DFT results

formula, space group, case, theory, remark, result, experimental value
BaGa2Te4, Cccm, -, r²SCAN+rVV10, -, bulk modulus K 25 GPa, -
Sc2CsSb2, I4/mmm, pH: 7, "a Pourbaix diagram (r²SCAN+rVV10, with tabulated energies of ions and oxides)", -, thermodynamic driving force for aqueous decomposition at pH 7 and a potential of 0 V 2.01 eV/atom; atomic fraction lost to dissolution or gas evolution at pH 7 and 0 V (excluding O and H) 20 %; volume ratio of oxygen-containing solid products to the parent phase at pH 7 and 0 V 0.3, -
Hf5Ge3, P63/mcm, (10-12) surface, r2SCAN, -, vacuum work function 3.96 eV, -
W8Cu7AcO32, C2, -, r²SCAN+U, the magnetic order is undecided, net magnetization 0.12 μB/atom, -
VNaN2, R3, -, r2SCAN, -, bulk modulus K 49 GPa, -
AlCuSrBaO3Te, P4/nmm, -, HSE06+D3, -, heat of formation -2.39 eV/atom, -
Ta10NbPd, P4/mmm, -, r2SCAN, -, density ρ 15.71 g/cm3; decomposition energy (negative if stable) 11 meV/atom; cohesion energy 7.57 eV/atom; N(E_F) 0.92 per eV per atom, -
(01-11) Zr6Hf2N surface, P-3m1, -, r2SCAN, -, surface formation energy 1.82 J/m^2, -
Al4ThC4, P4/n, -, r2SCAN, -, bulk modulus K 159 GPa, -
TaNd2LaO7, Pnma, -, HSE06, -, density ρ 7.42 g/cm3, -
GaMg2B, P-3m1, -, r2SCAN, -, heat of formation -0.10 eV/atom, -
ZnPtTeO6, P312, -, r2SCAN, -, heat of formation -1.04 eV/atom, -
Cu17S8, P-1, "element: Cu, temperature: 600, vacancies: 0", "PET-MAD, by classical dynamics", -, "log10 of the Cu tracer diffusivity (or its upper bound) at 600 K in the defect-free crystal from universal MLIP molecular dynamics -4.92 cm²/s; Cu diffusion activation energy E_a (defect-free crystal, universal MLIP MD) 0.16 eV", -
(331) cubic Laves phase Co2Y surface, Fd-3m, -, r2SCAN, -, vacuum work function 3.17 eV, -
Cd2HgSeS2, Cmc21, -, DD-r²SCANH with spin-orbit coupling, -, calculated band gap E_g 1.61 eV, -
NaSiB3, R-3m, -, r2SCAN, -, cell volume per atom 11.8 Å³ per atom, -
(201) InNi2Sc2 surface, P4/mbm, -, RPBE, -, adsorption energy of intact N2 (RPBE) -0.24 eV, -
(001) InCo2Dy surface, Pmma, -, RPBE, -, N adsorption energy (RPBE) -0.24 eV, -
(010) Cd3S3HCl surface, Pmn21, -, "HSE06, as a correction to r²SCAN+rVV10", -, ionisation energy (IE) of the most stable crystal face calculated with HSE06 6.87 eV; HSE06 electron affinity 3.99 eV, -
V2MgF12, R-3, -, r²SCAN+U+rVV10, -, net magnetization 0.00 μB/atom, -
Bi2CaO6, P-31m, -, r2SCAN, -, ε_elec from r2SCAN 4.30, -
HgAg2GeTe2Se2, C2, -, HSE06, -, calculated min. direct gap 0.58 eV, -
Ti4Au4C3, R-3m, -, r2SCAN, -, density ρ 11.21 g/cm3; decomposition energy (negative if stable) 8 meV/atom; cohesion energy 5.69 eV/atom; N(E_F) 0.27 per eV per atom, -
hcp Zn, P63/mmc, no spin, r2SCAN, -, cell volume per atom 14.4 Å³ per atom, Zn (P63/mmc): volume 15.21 Å³/atom (diffraction)
InKB2N2, P31m, -, r2SCAN, the magnetic order is undecided, largest local moment 0.10 μB; magnetisation μ_0M 0.03 T; absolute spin polarisation at the Fermi level 100 %, -
Be2SeS, Pmn21, -, HSE06, -, heat of formation -1.04 eV/atom, -
Hf8HgZn2C6Bi, P21/m, -, r2SCAN, -, net magnetization 0.00 μB/atom, -
W3TeS5, Cm, -, DD-RSH-CAM with spin-orbit coupling, -, calculated band gap E_g 1.04 eV, -
Mo3VSn3SbO16, Cmm2, -, r2SCAN, -, cell volume per atom 11.5 Å³ per atom, -
Ta7BiO19, P-6c2, -, HSE06, -, calculated band gap E_g 4.45 eV, -
(001) Ni2Co surface, Cmcm, -, the study of adsorption in BEEF-vdW (on RPBE's structures), -, BEEF-vdW ensemble spread of the O* binding energy 0.20 eV, -
Sc5Sb4Te, Immm, -, r²SCAN+rVV10, -, bulk modulus K 72 GPa, -